DFT results

Crystal & Symmetry & System & Theory & Result & expt. \\
\hline
ZnCdAsI & R3m, no. 160 & - & PET-MAD-S 1.6+D3(BJ) (machine-learned potential) & shear modulus (Hill average) 11.64 GPa; Young's modulus (Hill average) 31.16 GPa; elastic constant C11 68.37 GPa; elastic constant C12 38.92 GPa; elastic constant C13 11.56 GPa; elastic constant C33 45.14 GPa & - \\
CoSnSb2 & R3m & - & PET-OMat-S (machine-learned potential) & shear modulus (Hill average) 5.63 GPa; Young's modulus (Hill average) 16.27 GPa; elastic constant C11 66.80 GPa; elastic constant C12 48.28 GPa; elastic constant C13 36.68 GPa; elastic constant C33 61.71 GPa & - \\
ZrS$_2$ (zirconium disulfide) & P$\bar{3}$m1, no. 164 & - & PBE+D3(BJ) & shear modulus (Hill average) 28.05 GPa; Young's modulus (Hill average) 68.14 GPa; elastic constant C11 137.3 GPa; elastic constant C12 26.81 GPa; elastic constant C13 9.12 GPa & - \\
half-Heusler NiScSb & - & - & DFT (LDA) & shear modulus (Hill average) 76.63 GPa; Young's modulus (Hill average) 190.6 GPa; elastic constant C11 232.7 GPa; elastic constant C12 69.71 GPa; elastic constant C44 73.56 GPa & - \\
trigonal tellurium & P3$_1$21, no. 152 & - & PBE+D4 & shear modulus (Hill average) 24.55 GPa; Young's modulus (Hill average) 60.72 GPa; elastic constant C11 58.71 GPa; elastic constant C12 13.70 GPa; elastic constant C13 34.38 GPa; elastic constant C33 85.04 GPa & shear modulus = 15.7 GPa (A8), Young's modulus = 41 GPa, C11 = 32.57 GPa (single crystal), C12 = 8.6 GPa (trigonal, single crystal), C13 = 24.9 GPa (single crystal), C33 = 70.8 GPa (single crystal) \\
NiIr$_3$Si$_4$ & R3, no. 146 & - & PET-OMat-S (machine-learned potential) & shear modulus (Hill average) 60.52 GPa; Young's modulus (Hill average) 166.3 GPa; elastic constant C11 332.7 GPa; elastic constant C12 180.3 GPa; elastic constant C13 163.3 GPa; elastic constant C33 308.2 GPa & - \\
Ba$_2$AlTaO$_6$ (barium aluminum tantalate) & Fm$\bar{3}$m, no. 225 & initially R$\bar{3}$ & DFT (LDA) & shear modulus (Hill average) 112.6 GPa; Young's modulus (Hill average) 282.4 GPa; elastic constant C11 301.2 GPa; elastic constant C12 136.0 GPa; elastic constant C44 138.6 GPa & - \\
CuRuNb$_2$ & P4mm, no. 99 & - & PET-OMat-S (machine-learned potential) & shear modulus (Hill average) 54.56 GPa; Young's modulus (Hill average) 149.5 GPa; elastic constant C11 225.9 GPa; elastic constant C12 191.4 GPa; elastic constant C13 158.4 GPa; elastic constant C33 261.6 GPa & - \\
wurtzite boron phosphide & P6$_3$mc, no. 186 & - & DFT (LDA) & shear modulus (Hill average) 162.5 GPa; Young's modulus (Hill average) 370.6 GPa; energy relative to the P-6m2 structure -542.3 meV/atom; Poisson's ratio (Hill average) 0.140; Vickers hardness (empirical estimate) 24.54 GPa & BP (F-43m): shear modulus = 136 GPa, Young's modulus = 324 GPa, Poisson's ratio = 0.19, Vickers hardness = 38 GPa (load-invariant hardness) \\
Mg$_2$SSe & P3m1, no. 156 & - & DFT-PBEsol & shear modulus (Hill average) 16.08 GPa; Young's modulus (Hill average) 43.78 GPa; elastic constant C11 76.63 GPa; elastic constant C12 45.06 GPa; elastic constant C13 39.23 GPa & - \\
TiSiC$_2$ & P6$_3$mc, no. 186 & - & PET-OMat-S (machine-learned potential) & shear modulus (Hill average) 79.76 GPa; Young's modulus (Hill average) 208.4 GPa; elastic constant C11 328.0 GPa; elastic constant C12 107.1 GPa; elastic constant C13 121.6 GPa; elastic constant C33 264.2 GPa & - \\
SnSi3O8 & C2 & - & DFT-PBEsol & shear modulus (Hill average) 22.55 GPa; Young's modulus (Hill average) 38.71 GPa & - \\
zinc-blende AlP & F-43m & - & DFT-PBE & shear modulus (Hill average) 47.23 GPa; Young's modulus (Hill average) 119.0 GPa; elastic constant C11 125.3 GPa; elastic constant C12 60.87 GPa; elastic constant C44 61.06 GPa & - \\
AlGa$_2$NAs$_2$ & I$\bar{4}$m2, no. 119 & - & DFT-PBEsol & shear modulus (Hill average) 46.13 GPa; Young's modulus (Hill average) 118.3 GPa; elastic constant C11 162.6 GPa; elastic constant C12 44.44 GPa; elastic constant C13 67.29 GPa; elastic constant C33 132.1 GPa & - \\
CeB$_6$ (cerium hexaboride) & Pm$\bar{3}$m, no. 221 & - & DFT (LDA) & shear modulus (Hill average) 128.2 GPa; Young's modulus (Hill average) 313.3 GPa; elastic constant C11 523.8 GPa; elastic constant C12 19.76 GPa; elastic constant C44 78.60 GPa; largest spin moment on one atom 0.507 μB & C11 = 473 GPa (experiment of Lüthi et al. 1984), C12 = 16 GPa (single crystal, 200 K, ultrasonic), C44 = 79 GPa (CsCl-type), ordered moment = 0.7 μB (CaB6 type, for Ce, 1.3 K) \\
niobium iron antimonide half-Heusler & - & - & r2SCAN+rVV10 & shear modulus (Hill average) 90.64 GPa; Young's modulus (Hill average) 233.1 GPa; elastic constant C11 347.2 GPa; elastic constant C12 98.67 GPa; elastic constant C44 73.23 GPa & - \\
Cu$_2$NCl & P3m1, no. 156 & - & PET-OMat-S (machine-learned potential) & shear modulus (Hill average) 21.00 GPa; Young's modulus (Hill average) 56.38 GPa; elastic constant C11 123.0 GPa; elastic constant C12 73.49 GPa; elastic constant C13 24.03 GPa; elastic constant C33 79.72 GPa & - \\
SnGe$_2$Te$_3$ & P3m1, no. 156 & - & PET-MAD-S 1.6 (machine-learned potential) & shear modulus (Hill average) 20.49 GPa; Young's modulus (Hill average) 48.97 GPa; elastic constant C11 70.91 GPa; elastic constant C12 13.09 GPa; elastic constant C13 18.41 GPa; elastic constant C33 25.43 GPa & - \\
ZnHgCdTe$_3$ & P3m1, no. 156 & - & DFT-r2SCAN & shear modulus (Hill average) 16.57 GPa; Young's modulus (Hill average) 44.01 GPa; elastic constant C11 66.86 GPa; elastic constant C12 30.13 GPa; elastic constant C13 27.84 GPa & - \\
Cu (copper) & Fm$\bar{3}$m, no. 225 & - & MACE-MPA-0 (machine-learned potential) & shear modulus (Hill average) 45.75 GPa; Young's modulus (Hill average) 122.9 GPa; energy relative to the I4/mmm structure -34.74 meV/atom; Poisson's ratio (Hill average) 0.343; longitudinal speed of sound in a polycrystal 4.681 km/s; transverse speed of sound in a polycrystal 2.286 km/s & shear modulus = 48.3 GPa (293 K, isotropic aggregate), Young's modulus = 129.8 GPa (298 K, OFHC grade), Poisson's ratio = 0.33 (fcc, approximate), longitudinal speed of sound = 4.6 km/s (plate (bulk) velocity), transverse speed of sound = 2.294 km/s (fcc, resonant ultrasound spectroscopy) \\
alpha-quartz germanium dioxide & P3$_2$21, no. 154 & - & MACE-MPA-0 (machine-learned potential) & shear modulus (Hill average) 26.04 GPa; Young's modulus (Hill average) 64.52 GPa; elastic constant C11 62.63 GPa; elastic constant C12 23.07 GPa; elastic constant C13 26.76 GPa; elastic constant C33 102.8 GPa & C11 = 64 GPa (single crystal, Brillouin scattering), C12 = 22 GPa (single crystal, Brillouin scattering), C13 = 32 GPa (single crystal, Brillouin scattering), C33 = 118 GPa (single crystal, Brillouin scattering); GeO2 (amorphous, vitreous): Young's modulus = 43.3 GPa (298 K); GeO2 (rutile, P42/mnm): shear modulus = 150.9 GPa (293 K, Hill average of single-crystal elastic constants, ultrasonic pulse) \\
BeCaS$_4$ & P2$_1$/c, no. 14 & - & PET-MAD-S 1.6 (machine-learned potential) & shear modulus (Hill average) 25.57 GPa; Young's modulus (Hill average) 67.87 GPa; Poisson's ratio (Hill average) 0.327; longitudinal speed of sound in a polycrystal 6.155 km/s; transverse speed of sound in a polycrystal 3.118 km/s; elastic Debye temperature 392.3 K & - \\
MgZnSe2 & P4/mmm & - & DFT-PBE & shear modulus (Hill average) 36.28 GPa; Young's modulus (Hill average) 91.68 GPa; elastic constant C11 113.1 GPa; elastic constant C12 38.08 GPa; elastic constant C13 42.16 GPa; elastic constant C33 110.7 GPa & - \\
Nb$_3$Ta$_2$N$_5$ & P$\bar{6}$m2, no. 187 & - & DFT-PBE & shear modulus (Hill average) 225.6 GPa; Young's modulus (Hill average) 548.9 GPa; elastic constant C11 595.2 GPa; elastic constant C12 199.6 GPa; elastic constant C13 136.1 GPa; elastic constant C33 780.2 GPa & - \\